Calculated properties

Compound & Space group & Method & Mean atomic volume [A^3/atom] & expt. \\
\hline
Ga2Zn2Sr & No. 139 & DFT (r2SCAN) & 20.1 & - \\
CuZnS4 & P21/c & DFT (r2SCAN) & 16.8 & - \\
RaSrPbF6 & Imm2 & hybrid DFT (HSE06) & 18.5 & - \\
HfCs2F6 & No. 164 & DFT (r2SCAN) & 19.5 & volume 19.65 Å³/atom (diffraction) \\
HgTl2Br4 & No. 123 & r²SCAN+rVV10 & 30.6 & - \\
ThTe2 & P-62m & r²SCAN+rVV10 & 31.3 & - \\
Li3Ge4Cl11 & No. 2 & r²SCAN+D4 & 24.2 & - \\
In2AsSeI & No. 31 & r²SCAN+rVV10 & 32.2 & - \\
Au2Rb & No. 191 & r²SCAN+rVV10 & 29.4 & - \\
AuK3O & No. 221 & r²SCAN+rVV10 & 27.8 & volume 28.78 Å³/atom (diffraction) \\
MgCsHF2 & No. 123 & r²SCAN+rVV10 & 14.7 & - \\
ScHgSI & No. 59 & r²SCAN+D4 & 30.9 & - \\
CuSb2 & No. 205 & DFT (r2SCAN) & 22.3 & - \\
InHg2Mg2 & No. 107 & DFT (r2SCAN) & 21.9 & - \\
Sn2CsAs2 & No. 166 & DFT (PBE) & 31.9 & - \\
MgTe & F-43m & DFT (r2SCAN) & 33.8 & MgTe (P63mc): volume 33.00 Å³/atom (diffraction) \\
NiAs-type IrSn & P63/mmc & DFT (r2SCAN) & 19.4 & volume 19.05 Å³/atom (diffraction) \\
BPO4 & P2/c & DFT (r2SCAN) & 9.8 & BPO4 (P3121): volume 9.48 Å³/atom (diffraction) \\
TiNa2Se3 & No. 15 & r²SCAN+rVV10 & 24.5 & - \\
LuTeCl & No. 63 & HSE06+D3 & 28.9 & - \\
Co3ZrB2 & No. 191 & DFT (r2SCAN) & 10.1 & volume 10.39 Å³/atom (diffraction) \\
ScLaSi2H2 & No. 38 & DFT (r2SCAN) & 15.5 & - \\
PbAuNa2 & No. 216 & DFT (r2SCAN) & 22.6 & - \\
LaRhGe & I41md & DFT (r2SCAN) & 22.6 & - \\